{"formula": "yttrium oxytungstate (Y2WO6)", "sg": "P2/c, no. 13", "xc": "r²SCAN", "lattice thermal conductivity along the most conductive direction at 300 K (BTE, r2SCAN) [W m⁻¹ K⁻¹]": 5.72}
{"formula": "Zn4SeS3", "sg": "R3m", "xc": "r²SCAN", "lattice thermal conductivity along the a axis at 300 K from the Boltzmann transport equation with r2SCAN [W m⁻¹ K⁻¹]": 19.40, "component of the lattice thermal conductivity tensor along b at 300 K (DFT-r2SCAN, BTE) [W m⁻¹ K⁻¹]": 19.40, "c-axis lattice thermal conductivity at 300 K from the Boltzmann transport equation with r2SCAN [W m⁻¹ K⁻¹]": 17.17, "thermal-conductivity-weighted median phonon mean free path at 300 K from r2SCAN BTE calculations [nm]": 240.9, "lattice contribution to the thermal conductivity at 300 K (directional average, single isotope per element, r2SCAN + BTE) [W m⁻¹ K⁻¹]": 19.59, "four-phonon contribution to the total scattering rate of heat-carrying phonons at 300 K (BTE, r2SCAN) [%]": 14.7}
{"formula": "hafnium germanate (HfGeO4)", "sg": "I4_1/a, no. 88", "xc": "r2SCAN+rVV10", "magnetic moment [Bohr magnetons per atom]": 0.0}
{"formula": "indium monosulfide (InS)", "sg": "P6_3/mmc, no. 194", "xc": "an independent-particle absorption spectrum (r2SCAN+rVV10, shifted to HSE06's gap)", "calculated absorption onset relative to the band gap [eV]": 0.08, "optical birefringence at 589 nm": 0.238, "index of refraction n for 589 nm light": 2.77}
{"formula": "PaTlO3", "sg": "Pm-3m, no. 221", "xc": "GGA-PBEsol", "enthalpy of formation [eV/atom]": -2.7}
{"formula": "thorium nitride chloride (ThNCl)", "sg": "P4/nmm, no. 129", "xc": "G0W0 with spin-orbit coupling", "calculated bandgap energy [eV]": 4.2, "expt.": "band gap = 3.79 eV (UV-vis diffuse reflectance)"}
{"formula": "AlRh3Mg2", "sg": "Cmmm, no. 65", "xc": "r²SCAN", "enthalpy of formation [eV/atom]": -0.8}
{"formula": "phosphorus pentaselenide (P2Se5)", "sg": "P2_1/c, no. 14", "case": "(021) facet", "xc": "r2SCAN+rVV10", "surface formation energy [J/m^2]": 0.2}
{"formula": "α-Sr3(PO4)2", "sg": "R-3m", "xc": "HSE06, on the structure from r2SCAN", "electronic contribution to the relative permittivity at the HSE06 level": 2.88}
{"formula": "NbTiB4", "sg": "Immm, no. 71", "case": "spin-orbit: if heavy", "xc": "r²SCAN", "r2SCAN electron-phonon resistivity at 300 K in the lowest-resistivity direction, including any SOC correction [μΩ cm]": 5.62, "maximum-to-minimum directional resistivity ratio from r2SCAN with any spin-orbit coupling correction": 1.13, "ρph(77 K) from Ziman's formula (r2SCAN, with any SOC correction) [μΩ cm]": 0.27, "temperature coefficient of the phonon-limited resistivity at 300 K (r2SCAN, with any spin-orbit correction) [% per K]": 0.504, "r2SCAN Drude scattering time τ of electrons at 300 K, including any SOC correction [fs]": 18.4, "r²SCAN intraband plasma frequency with spin-orbit coupling correction, if any [eV]": 6.68}
{"formula": "Al3ScN4", "sg": "Amm2, no. 38", "xc": "r²SCAN", "elastic shear modulus [GPa]": 88, "E [GPa]": 229}
{"formula": "IrGaSr2O6", "sg": "C2/m, no. 12", "xc": "r²SCAN", "cell volume per atom [Å³/atom]": 12}